First-principles data

tetragonal indium oxide InO (I4/mmm, No. 139) by HSE → computed smallest direct gap 1.618 eV
orthorhombic gallium aluminum nitride Ga5AlN6 (Cmmm, No. 65), (001)-plane biaxial strain: +2% by HSE → computed smallest direct gap 2.248 eV
tetragonal AgK2SbO4 (I-4, No. 82), (001)-plane biaxial strain: -1% by DD-r2SCANH → computed band gap E_g 3.84 eV
InGaAl2N4 (R-3m) by HSE → computed band gap E_g 3.39 eV
hexagonal intermetallic Ta4Co3 (P6/mmm, No. 191) by GGA-PBEsol → ΔH_f -0.21 eV/atom
rhombohedral Ge7Si3C4 (R3m, No. 160) by LDA → computed band gap E_g 0.00 eV
rhombohedral hafnium zirconium rhodium phosphide HfZrRh2P2 (R3m, No. 160) by rMGGAC → harmonic mean of the directional hole effective masses 0.317 m_e
rhombohedral intermetallic Nb2Fe3Sn2 (R3m, No. 160) by GGA-PBEsol (remark: without LO-TO splitting) → highest Γ-point phonon frequency 288 1/cm
orthorhombic cobalt silicide CoSi (Pnma, No. 62), +1% [010] uniaxial strain by optB86b-vdW → computed band gap E_g 0.00 eV
rhombohedral lutetium scandium indium nitride Lu2Sc3In2N7 (R3m, No. 160) by GGA-PBEsol (remark: without LO-TO splitting) → highest Γ-point phonon frequency 613 1/cm
cubic Zn4OTe3 (P-43m, No. 215) by HSE (remark: doubtful) → computed smallest direct gap 0.576 eV
tetragonal intermetallic CuZn2Al (I-4m2, No. 119) by HSE → elastic modulus C13 70.44 GPa, elastic modulus C33 128.6 GPa, elastic modulus C44 6.72 GPa, Poisson's ratio (Hill) 0.448, longitudinal acoustic velocity (polycrystalline average) 3.970 km s⁻¹, polycrystalline transverse sound velocity 1.223 km s⁻¹
hexagonal nickel nitride Ni3N (P6_322, No. 182), (10-10)-plane biaxial strain: +2.4% by GGA-PBEsol → average volume per atom 9.7 Å^3/atom
trigonal lead zirconium hafnium oxide Pb3Zr2HfO9 (P3m1, No. 156) by GGA-PBEsol → static dielectric constant κ 47.6
trigonal Mn2SiMoC4 (P3m1, No. 156) by BLYP → mean density of states in a window of roughly ±0.2 eV centred on E_F 0.584 states/eV per atom, spin polarisation near the Fermi level -9.93 %, largest on-site spin moment 2.252 μB
WP2 (Cmc21), +1% biaxial strain in the (100) plane by MACE-MPA-0 (machine-learned potential) → wavenumber of the lowest-lying optical phonon at the Brillouin zone centre (negative if imaginary) 92.46 1/cm
trigonal As2Se3 (P-3m1, No. 164), (0001)-plane biaxial strain: +1.6% by rev-vdW-DF2 → average volume per atom 24.6 Å^3/atom [lab value: unstrained As2Se3 (P21/c): volume = 25.62 Å³/atom (diffraction)]
cubic intermetallic LiAu2Sn (Fm-3m, No. 225) by r2SCAN+rVV10 → mean density of states in a window of roughly ±0.2 eV centred on E_F 0.268 states/eV per atom
monoclinic Zn2Sn2AsBi3 (C2, No. 5) by GGA-PBEsol → ΔH_f 0.06 eV/atom
YInSbAsO8 (I-4m2) by MACE-MPA-0 (machine-learned potential) → shear modulus (VRH average) 45.92 GPa, Young's modulus (Voigt–Reuss–Hill average) 123.4 GPa, elastic modulus C11 210.4 GPa, elastic modulus C12 66.80 GPa, elastic modulus C13 97.61 GPa, elastic modulus C33 251.3 GPa
tetragonal ZrO2, +3% strain along [100], no Poisson relaxation by HSE06+BSE → BSE refractive index at 589 nm 2.342 [lab value: ZrO2 (tetragonal, P42/nmc): refractive index = 2.05 (film, visible region, approximate)]
tetragonal scandium gallium aluminum nitride ScGaAlN3 (I4mm, No. 107) by PET-OMAD-S (machine-learned potential) → wavenumber of the lowest-lying optical phonon at the Brillouin zone centre (negative if imaginary) 146.4 1/cm
trigonal ZnCd3S2Te2 (P3m1, No. 156), P = 4.5 GPa by Stillinger-Weber (force field) → wavenumber of the lowest-lying optical phonon at the Brillouin zone centre (negative if imaginary) 44.89 1/cm
cubic lithium calcium silicide Li2CaSi (F-43m, No. 216) by r²SCAN → ρ 1.712 g cm⁻³, average nearest-neighbor distance 2.956 Å, length of lattice vector a 6.827 Å, ⟨d⟩ from the Ca site to its 8 NNs 2.956 Å